Within PBEsol, GaNiO3 (R-3) (remark: not the ground state) is found to have a magnetization M of 0.0 μB per atom.
Cd2CuO3 (Immm) (+0.5% biaxial strain in the (100) plane) was studied in PET-OMAD-S (machine-learned potential), where its elastic strain energy equals 0.663 meV atom⁻¹ and its mean in-plane stress σ∥ (positive = tensile) equals 1.721 GPa.
GeSi3C3Sn (P3m1) (at 12 GPa) was studied in PBEsol, where its electronic density of states near the Fermi level (within about 0.2 eV) equals 0.186 states/eV per atom.
MgCdS2 (P3m1) (-1% uniaxial strain along [11-20]) was studied in PBE0@PBE, where its calculated direct gap Eg,dir equals 3.662 eV.
FeRuP (Amm2) was studied in PBE, where its formation energy equals -0.4 eV atom⁻¹.
La2FeCoSi2 (P-4m2) was studied in PBEsol (remark: doubtful: the average over energy may be far from the value at the Fermi level itself, and can even change the other way), where its electronic density of states near the Fermi level (within about 0.2 eV) equals 0.482 states/eV per atom.
ZnSiN2 (P3m1) (+1.5% shear strain between [11-20] and [1-100]) was studied in PBE, where its mean nearest-neighbor separation equals 1.792 Å, its shortest Zn–neighbor distance in the first coordination shell equals 1.954 Å and its longest Zn bond length in the first coordination shell equals 2.118 Å.
When Fe2PO5 (Pnma) is measured, the ordered moment is 4.22 μB (for Fe, the larger of two iron sites, at 12.1 K). Fe2PO5 (Imma) was studied in PBEsol+U, where its electronic density of states near the Fermi level (within about 0.4 eV) equals 0.110 states/eV per atom and its largest single-site spin moment (m_max) equals 4.039 μ_B.
Within PBEsol, Ge2GaSbTe5 (Cm) is found to have a volume per atom of 28 Å³ per atom.
zinc-blende TaC was studied in PBEsol (remark: without LO-TO splitting), where its highest Γ-point phonon frequency equals 641 cm^-1.
InGaSe2 (P63mc) was studied in PBE+D3(BJ), where its lattice constant a equals 3.890 Å, its lattice parameter c equals 16.38 Å, its mass density equals 5.299 g/cm³, its mean nearest-neighbor separation equals 2.569 Å, its shortest Ga–neighbor distance in the first coordination shell equals 2.517 Å and its longest Ga bond length in the first coordination shell equals 2.616 Å.
TiSi2NbC4 (P3m1) (-1.6% biaxial strain in the (0001) plane) was studied in PET-OMAD-S (machine-learned potential), where its elastic strain energy equals 7.076 meV atom⁻¹ and its mean in-plane stress σ∥ (positive = tensile) equals -5.979 GPa.
Within SevenNet-0 (machine-learned potential), Sc2SeTe2 (Cm) (remark: doubtful: it includes the strain energy of another functional's geometry) is found to have a formation energy of -1.2 eV atom⁻¹.
Within PBE, MoRu2Al (Fm-3m) is found to have an electronic density of states near the Fermi level (within about 0.2 eV) of 0.968 states/eV per atom, an average electron speed at the Fermi level of 2.399 10⁵ m/s, a Hill-averaged shear modulus GH of 85.24 GPa, a VRH Young's modulus of 229.1 GPa, a C11 of 323.4 GPa and a C12 of 205.1 GPa.
Within PBE, CaSrHf2O6 (P4/mmm) (at 12 GPa) is found to have a volume per atom of 13 Å³ per atom.
wurtzite AlSb (P63mc) (-2.25% biaxial strain in the (10-10) plane) was studied in WC, where its elastic strain energy equals 10.79 meV atom⁻¹ and its mean in-plane stress σ∥ (positive = tensile) equals -2.566 GPa.
Within optB88-vdW, 1T-SnSe2 is found to have a Hill-averaged shear modulus GH of 17.04 GPa, a VRH Young's modulus of 43.34 GPa, a C11 of 93.78 GPa, a C12 of 26.04 GPa and a C13 of 17.68 GPa.
In experiments on Mg0.5Zn0.5O (alloy), the band gap is 4.5 eV (film, metastable solid solution). MgZnO2 (P-4m2) (+2.4% biaxial strain in the (100) plane, other dimensions held) was studied in HSE06@PBE, where its calculated E_gap equals 3.4 eV.
Within r²SCAN, Ba2LaCu2TlO7 (Pmm2) is found to have a longest Ba bond length in the first coordination shell of 2.932 Å.
When ZnO (wurtzite, P63mc) is measured, the shear modulus is 45 GPa and the Young's modulus is 126 GPa (single crystal, average computed from measured stiffnesses). rock-salt ZnO (Fm-3m) was studied in rigid-ion Morse (force field), where its Hill-averaged shear modulus GH equals 114.2 GPa, its VRH Young's modulus equals 285.7 GPa, its C11 equals 326.5 GPa, its C12 equals 123.6 GPa and its C44 equals 123.6 GPa.
Measurements on SnSe (Cmcm) find a formation enthalpy of -94.5 kJ/mol (β, 298 K). β-SnSe (Cmcm) was studied in PET-OMat-S (machine-learned potential) (remark: doubtful: it includes the strain energy of another functional's geometry), where its formation energy equals -0.4 eV atom⁻¹.
Within r²SCAN, an isolated sheet of CaH4MgO4 is found to have an E_vac − E_CBM of 0.8 eV.
Within PBEsol, BaAl2ZrO6 (P21/m) (on the lattice of BaAl2TiO6) is found to have a calculated E_gap of 2.2 eV.
Hg2ZnSTe2 (Imm2) was studied in PBEsol, where its lattice constant a equals 4.316 Å, its unit-cell parameter b equals 4.385 Å, its lattice parameter c equals 18.40 Å, its mass density equals 7.190 g/cm³ and its mean nearest-neighbor separation equals 2.608 Å.